{"formula": "α-MnS", "sg": "Fm-3m", "xc": "revPBE", "remark": "not the ground state", "density of states within about 0.2 eV of the Fermi level [states/eV per atom]": 0.481, "mean Fermi velocity [10⁵ m/s]": 4.976, "spin polarisation near the Fermi level [%]": 0.47, "largest spin moment on one atom [μB]": 4.117, "lab value": "ordered moment = 4.54 μB (powder, for Mn, 4.2 K, neutron diffraction)"}
{"formula": "sederholmite (NiSe)", "case": "(10-10) facet, 9.5 Å thick layer", "xc": "DFT (PBEsol)", "density of states within about 0.2 eV of the Fermi level [states/eV per atom]": 0.631}
{"formula": "Bi2Pd(100) surface", "sg": "I4/mmm", "case": "8.4 Å thick layer", "xc": "DFT (r2SCAN)", "density of states within about 0.2 eV of the Fermi level [states/eV per atom]": 0.487}
{"formula": "MgSc2V2Cd", "sg": "Cmmm", "case": "(100) surface, 7.6 Å film", "xc": "DFT (PBEsol)", "density of states within about 0.2 eV of the Fermi level [states/eV per atom]": 1.329}
{"formula": "HfZr2N3(010) surface", "sg": "Pmmn", "case": "4.6 Å thick layer", "xc": "DFT (r2SCAN)", "remark": "doubtful", "density of states within about 0.2 eV of the Fermi level [states/eV per atom]": 0.508}
{"formula": "VWGe2Si2(010) surface", "sg": "Cmmm", "case": "4.0 Å thick layer", "xc": "WC", "density of states within about 0.2 eV of the Fermi level [states/eV per atom]": 1.239}
{"formula": "Re2N(10-10) surface", "sg": "P6_3/mmc", "case": "9.8 Å thick layer", "xc": "DFT (PBE)", "density of states within about 0.2 eV of the Fermi level [states/eV per atom]": 0.539}
{"formula": "ordered PtGe0.5Si0.5(100) surface", "sg": "Pmn2_1", "case": "3.6 Å thick layer", "xc": "DFT (PBEsol)", "density of states within about 0.2 eV of the Fermi level [states/eV per atom]": 0.474}
{"formula": "3R-TaS2", "sg": "R3m", "case": "sheet, 1 layer", "xc": "DFT-LDA", "density of states within about 0.2 eV of the Fermi level [states/eV per atom]": 0.752}
{"formula": "TiSb2", "sg": "I4/mcm", "xc": "DFT (PBEsol)", "remark": "doubtful", "density of states within about 0.2 eV of the Fermi level [states/eV per atom]": 0.285}
{"formula": "L12 TiZn3(111) surface", "case": "11.1 Å thick layer", "xc": "DFT (r2SCAN)", "density of states within about 0.2 eV of the Fermi level [states/eV per atom]": 0.706}
{"formula": "CoSi", "case": "slab cut parallel to the (110) plane, roughly 10 Å in thickness, outermost Co sites occupied by Pd", "xc": "DFT (PBE)", "density of states within about 0.2 eV of the Fermi level [states/eV per atom]": 0.647}
{"formula": "CoCu2", "sg": "Fm-3m", "xc": "DFT (PBE)", "density of states within about 0.2 eV of the Fermi level [states/eV per atom]": 1.521, "spin polarisation near the Fermi level [%]": -76.19, "shear modulus (Hill average) [GPa]": 4.19, "Young's modulus (Hill average) [GPa]": 12.40, "elastic constant C11 [GPa]": 106.7, "elastic constant C12 [GPa]": 104.2}
{"formula": "ScCd3", "sg": "P6_3/mmc", "xc": "rev-vdW-DF2", "density of states within about 0.2 eV of the Fermi level [states/eV per atom]": 0.612}
{"formula": "CoPdNi(11-20) surface", "sg": "P3m1", "case": "5.2 Å thick layer", "xc": "DFT (PBEsol)", "density of states within about 0.2 eV of the Fermi level [states/eV per atom]": 1.206, "spin polarisation near the Fermi level [%]": -76.09, "largest spin moment on one atom [μB]": 1.997}
{"formula": "InBSb2", "sg": "P3m1", "xc": "DFT-LDA", "density of states within about 0.2 eV of the Fermi level [states/eV per atom]": 0.249, "mean Fermi velocity [10⁵ m/s]": 4.774}
{"formula": "Pb2CGe", "sg": "R3m", "xc": "DFT (PBEsol)", "density of states within about 0.2 eV of the Fermi level [states/eV per atom]": 0.258, "mean Fermi velocity [10⁵ m/s]": 5.714}
{"formula": "full-Heusler Co2FeGe(110) surface", "case": "6.0 Å thick layer", "xc": "DFT-LDA", "density of states within about 0.2 eV of the Fermi level [states/eV per atom]": 0.779, "spin polarisation near the Fermi level [%]": -23.87, "largest spin moment on one atom [μB]": 2.898}
{"formula": "FeSi", "case": "slab cut parallel to the (10-10) plane, roughly 7 Å in thickness, outermost Si sites occupied by Pb", "xc": "DFT (PBE)", "density of states within about 0.2 eV of the Fermi level [states/eV per atom]": 0.994, "spin polarisation near the Fermi level [%]": -33.17, "largest spin moment on one atom [μB]": 1.829}
{"formula": "Ta6Mo(001) surface", "sg": "C2/m", "case": "21.7 Å thick layer", "xc": "DFT (r2SCAN)", "density of states within about 0.2 eV of the Fermi level [states/eV per atom]": 1.016}
{"formula": "CaSi2", "case": "slab cut parallel to the (11-20) plane, with a thickness of about 10 Å", "xc": "DFT (PBE)", "density of states within about 0.2 eV of the Fermi level [states/eV per atom]": 0.265}
{"formula": "Fe", "sg": "Fm-3m", "xc": "DFT (PBE)", "remark": "doubtful", "density of states within about 0.2 eV of the Fermi level [states/eV per atom]": 1.644, "mean Fermi velocity [10⁵ m/s]": 3.704, "largest spin moment on one atom [μB]": 0.081, "lab value": "Fe (fcc, Fm-3m): ordered moment = 0.7 μB (for Fe, metastable fcc phase)"}
{"formula": "TaMoGe2Si2", "case": "slab cut parallel to the (100) plane, approximately 8 Å thick, indexed in the ordered unit cell, with Ti on the outermost Ge sites", "xc": "SCAN", "density of states within about 0.2 eV of the Fermi level [states/eV per atom]": 0.604}
{"formula": "Y2Pd2Pb(100) surface", "sg": "P4/mbm", "case": "7.7 Å thick layer", "xc": "vdW-DF-cx", "remark": "doubtful", "density of states within about 0.2 eV of the Fermi level [states/eV per atom]": 0.691}